zinc-blende niobium nitride in F-43m by DFT-PBE → cell volume per atom 14 Å^3/atom [measured: NbN (Fm-3m): volume 10.57 Å³/atom (diffraction)]